Calculated properties

OFR2 run on Ti₂Pt in No. 139 finished: calculated E_g = 0.00 eV
DFT (PBEsol) run on Ti₃IrO in No. 140, neutral V_{O}, 30-atom cell, μ_i = μ_i(pure element) finished: E_f = 5.93 eV
GW (G₀W₀@r2SCAN) run on Li₂PbGeSe₄ (100) surface in No. 121, 6.8 Å thick finished: calculated E_g = 3.04 eV
MACE-MPA-0 (machine-learned potential) run on W₃MoS₂Se₄Te₂ in No. 156, P_{Se} (site 3 of 4), on 1 of 12 sublattice sites (remark: doubtful: it includes the strain energy of another functional's geometry) finished: substitutional energy = 1.10 eV
optB88-vdW run on CuCoNiS₄ in No. 74, neutral V_{Cu}, simulation box of 28 atoms finished: density of electronic states g(E) within roughly 0.4 eV on either side of the Fermi level = 0.476 states/eV per atom
MS0 run on SrPd₄Si in No. 51, Ba_{Sr}, on 1 of 4 sublattice sites finished: density of electronic states g(E) within roughly 0.4 eV on either side of the Fermi level = 0.340 states/eV per atom
r2SCAN meta-GGA run on CsRb₂I₃Br₆ in No. 12 (remark: doubtful) finished: directional harmonic mean hole mass ⟨1/m_h*⟩⁻¹ = 1.379 m₀
r2SCAN meta-GGA run on gallium(III) antimonide in No. 166, neutral V_{Ga}, simulation box of 28 atoms finished: mean outward displacement of first-shell atoms from the defect site = -0.060 Å, maximum displacement of a host atom from its unrelaxed position = 0.597 Å
HSE06 hybrid DFT run on NaInGe₂O₆ in No. 15 finished: lattice parameter a = 10.29 Å, lattice constant b = 9.213 Å, unit-cell parameter c = 5.634 Å; vs experimental value: a = 10.222, b = 9.181, c = 5.593 Å (single crystal, 293 K, single-crystal X-ray diffraction, on the paper's own axes)
DFT (PBEsol) run on Cr2NiCN in Cmc21 finished: cell volume per atom = 8.6 Å3/atom
HSE06+D3(BJ) run on Sb₄AsTe₇ in No. 164 finished: density of electronic states g(E) within roughly 0.4 eV on either side of the Fermi level = 0.332 states/eV per atom
HSE06 hybrid DFT run on Zr₄RuN₂ in No. 63, F_{N}, on 1 of 8 sublattice sites finished: density of electronic states g(E) within roughly 0.4 eV on either side of the Fermi level = 0.361 states/eV per atom
r2SCAN meta-GGA run on Sc₂Au₂Zn₃ in No. 12 finished: minimum distance between any two atoms = 2.451 Å
DFT-LDA run on sodium hexachloropalladate in No. 148, two-dimensional crystal, N = 2 layers finished: EA = 6.19 eV
LDA+U run on Rb₂VF₂Cl₄ (110) surface in No. 12, 11.2 Å thick finished: maximum atom-resolved spin moment = 1.014 μB
r2SCAN meta-GGA run on W₃S₄Te₂ in No. 8, two-dimensional crystal, thickness 1 layer (remark: doubtful) finished: EA = 3.16 eV
PET-OMat-S (machine-learned potential) run on Cs₂NaTiBr₆ in No. 225 finished: frequency of the lowest Γ-point optical mode (negative values denote imaginary frequencies) = 13.78 cm-1
DFT (PBEsol) run on La₆Rh₂CoAu in No. 146, Pd_{Rh} (next to 1 Au and 6 La), on 1 of 8 sublattice sites finished: density of electronic states g(E) within roughly 0.4 eV on either side of the Fermi level = 0.863 states/eV per atom
WC run on CaLa (110) surface in No. 129, 7.9 Å thick (remark: doubtful: it includes the strain energy of another functional's geometry) finished: γ_surf = 0.83 J/m²
HSEsol run on L12 Au₃Cu finished: density of electronic states g(E) within roughly 0.4 eV on either side of the Fermi level = 0.237 states/eV per atom
DD-r2SCANH run on barytocalcite BaCaC₂O₆, B_{C} (site 2 of 2), on 1 of 8 sublattice sites finished: calculated E_LUMO − E_HOMO = 4.688 eV, cell spin magnetic moment = 1 μB, maximum atom-resolved spin moment = 0.620 μB
r2SCAN meta-GGA run on MnGa₂S₂Se₂ in No. 1, neutral Se_{S} (site 1 of 2), simulation box of 35 atoms finished: cell spin magnetic moment = 25 μB, maximum atom-resolved spin moment = 4.363 μB
DFT-LDA run on HgZn₂S₂Se (11-20) surface in No. 156, 6.0 Å thick finished: ionization energy = 6.01 eV
PET-OMAD-S (machine-learned potential) run on Pb₄Sn₃S₆Se in No. 8, neutral V_{Pb} (site 4 of 4), 42-atom cell, μ_i = μ_i(pure element) finished: E_f = 0.94 eV